r2SCAN+D3(BJ) gives beryllium replacing zinc (Be(Zn)) in wurtzite zinc selenide (site fraction 1/24) a substitution energy of -0.1 eV.

optB86b-vdW gives the (010) surface plane of RuNiCu (Imm2, no. 44) (9.0 Å thick) a magnetic moment of 0.3 μB per atom.

r2SCAN+SOC predicts that the (11-20) surface of BaRhCu2 (R3m) (6.4 Å film) has a work function of 3.1 eV.

DFT-r2SCAN predicts that hafnium replacing nickel (Hf(Ni)) in spinel nickel germanate (site fraction 1/8) has a lattice constant a of 8.342 Å, a mean distance from the doped site to its 6 nearest neighbours of 2.096 Å and a change in volume per atom of 4.439 %.

EAM (force field) gives Co2Pd3Ni4 (C2/m) a volume of 12 Å³ per atom.

As measured, Fe2B (I4/mcm) has an ordered moment of 1.9 μB (tetragonal CuAl2-type, for Fe). PBEsol+U+SOC gives CuAl2-type diiron boride a density of states within about 0.4 eV of the Fermi level of 0.327 states/eV per atom, a largest spin moment on one atom of 2.816 μB and a largest orbital moment on one atom, in size of 0.268 μB.

DFT-HSE06 gives KAs (P212121, no. 19) a computed widest gap near the Fermi level of 1.351 eV and a computed gap between filled and empty levels of 1.351 eV.

r2SCAN+D3(BJ)+SOC gives a two-dimensional crystal of Sn2PtS6 (C2/m, no. 12) (1 layer thick) a cleavage energy of 0.3 J/m².

DFT-r2SCAN gives Tb2Ni2Sn (P4/mbm) a magnetic moment of 2.5 μB per atom.

BLYP predicts that the (111) surface plane of Cu2P (Fm-3m, no. 225) (6.2 Å thick) has a density of states within about 0.2 eV of the Fermi level of 0.821 states/eV per atom.

HSE06+D3(BJ) predicts that HBiSe2O6 (Cmc21, no. 36) has a computed band gap of 4.9 eV.

TM predicts that a neutral lanthanum-site vacancy (V(La)) in La2AuZnSi2 (P-6m2, no. 187) (24-atom simulation cell) has a density of states within about 0.4 eV of the Fermi level of 0.522 states/eV per atom.

TASK gives chromium replacing molybdenum (Cr(Mo)) in D019 MoIr3 (site fraction 1/6) a density of states within about 0.4 eV of the Fermi level of 0.624 states/eV per atom.

DFT-HSE06 predicts that CsHgInCl6 (P312) has a volume of 35 Å³ per atom.

DFT-HSE06 predicts that the (100) surface plane of Hf2WSi2 (P4/mbm, no. 127) (13.2 Å thick) has a density of states within about 0.2 eV of the Fermi level of 0.509 states/eV per atom.

DFT-r2SCAN gives tantalum replacing tin (Ta(Sn)) in a sheet of SnTeS4 (site fraction 1/12) (remark: doubtful) a substitution energy of -2.1 eV.

rev-vdW-DF2 gives oxygen replacing nitrogen (O(N)) (site 2 of 2) in TaCrN (P31m, no. 157) (site fraction 1/9) a density of states within about 0.4 eV of the Fermi level of 0.763 states/eV per atom.

Experimentally, undoped ScVO4 (I41/amd) has an optical gap of 3.49 eV (77 K, lowest band of the luminescence excitation spectrum). rSCAN predicts that phosphorus replacing vanadium (P(V)) in zircon-type scandium vanadate (I41/amd, no. 141) (site fraction 1/6) has a computed widest gap near the Fermi level of 3.118 eV and a computed gap between filled and empty levels of 3.118 eV.

HSE06+D3(BJ) gives Ga4TeSeS2 (Cm) a computed band gap of 1.8 eV.

DFT-r2SCAN gives zinc replacing gallium (Zn(Ga)) in gallium niobate (GaNbO4) (C2/m, no. 12) (25% Zn doping) a net spin moment of the cell of 1 μB and a largest spin moment on one atom of 0.258 μB.

DFT-HSE06 predicts that the (100) surface plane of GaAl2BN4 (I-4, no. 82) (4.2 Å thick) has a computed smallest direct gap of 2.615 eV.

AK13 predicts that neutral manganese on the scandium site (Mn(Sc)) in Sc2MnTeO8 (Cmmm, no. 65) (24-atom simulation cell) has a net spin moment of the cell of 10 μB and a largest spin moment on one atom of 3.632 μB.

DFT-PBEsol gives Sr2AgPdNi8 (P-6m2) (remark: doubtful) a magnetic moment of 0.3 μB per atom.

DFT-r2SCAN gives nickel replacing platinum (Ni(Pt)) (4-fold site) in Ca2Pt3AlSi4 (C222, no. 21) (site fraction 1/9) a density of states within about 0.4 eV of the Fermi level of 0.344 states/eV per atom.

DFT-PBEsol gives Au3InSb2 (Cmcm, no. 63) a formation energy of -0.1 eV per atom.

Experimentally, V2O5 (Pmmn) has an optical gap of 2.31 eV (powder, diffuse reflectance). DD-r2SCANH gives alpha-V2O5 (Pmmn) a computed widest gap near the Fermi level of 3.981 eV and a computed gap between filled and empty levels of 3.981 eV.

DFT-HSE06 predicts that gallium replacing palladium (Ga(Pd)) in BaPdCl4 (Pbcn, no. 60) (site fraction 1/4) has a substitution energy of -0.2 eV.

PET-OMat-S (machine-learned potential) predicts that the (11-20) surface plane of Rh2Co4Pt (R3m, no. 160) (5.2 Å thick) has a surface energy of 2.3 J/m².

DFT (LDA) gives Cs2FeH4 (I4/mmm) (remark: doubtful: so small a gap may close between the k-points) a computed band gap of 0.0 eV.

N12 gives Hf2WAl3 (R-3m, no. 166) a volume of 17 Å³ per atom.

DFT-HSE06 gives phosphorus replacing tellurium (P(Te)) in Be2SeTe (I-42d, no. 122) (site fraction 1/16) a computed widest gap near the Fermi level of 2.874 eV and a computed gap between filled and empty levels of 0.000 eV.

DFT-r2SCAN gives Pt7Cu5 (Pmm2) a lattice constant a of 2.724 Å, a lattice constant b of 8.097 Å and a lattice constant c of 7.534 Å.